Calculated properties

Compound; Symmetry; Method; Remark; V/N [Å³ per atom]; experimental value
SrRhNiSb2; P4/nmm; r2SCAN; -; 21; -
Mo4CrW3Mn4Al4; P-43m; r2SCAN; "not the ground state; doubtful"; 15; -
SnPtO₄; Cmmm; AM05; -; 12; -
Al3GaGe4O14; P1; r2SCAN; -; 12; -
Fe₂CoNi₅; Cmmm; HSE06; -; 11; -
BaZnO₂ (barium zincate); P3₁21; HSE06; -; 17; volume = 16.84 Å³/atom (diffraction)
Pt₄PdZn₅; P4/mmm; MACE-MPA-0 (machine-learned potential); -; 15; -
SrPbCuO2F2; Cmcm; r2SCAN; -; 15; -